Experimentally, InN (P63mc) has a volume of 15.39 Å³/atom (diffraction). PET-OMAD-S+D3(BJ) (machine-learned potential) predicts that hexagonal indium nitride has an average volume per atom of 15.2 Å³/atom. Measurements on PtB (P63/mmc) find a volume of 9.91 Å³/atom (diffraction). HSE06 gives PtB [I41/amd] an average volume per atom of 10.8 Å³/atom. Experiment gives unstrained GeO2 (P42/mnm) a volume of 9.26 Å³/atom (diffraction). PET-OMAD-S (machine-learned potential) predicts that rutile germanium dioxide [#136] ((110) plane strained biaxially by +2%) has an average volume per atom of 9.7 Å³/atom. PBEsol gives Ti2RuB2 [P4/mbm] an average volume per atom of 10.7 Å³/atom. WC gives SrAu2Sn2 [#139] an average volume per atom of 25.0 Å³/atom. LDA predicts that ordered Mg0.75Hg0.25Se [#166] has an average volume per atom of 20.9 Å³/atom. r2SCAN gives MgPd2Au [#12] an average volume per atom of 15.8 Å³/atom. PBEsol predicts that Pt2Te [#194] has an average volume per atom of 19.2 Å³/atom.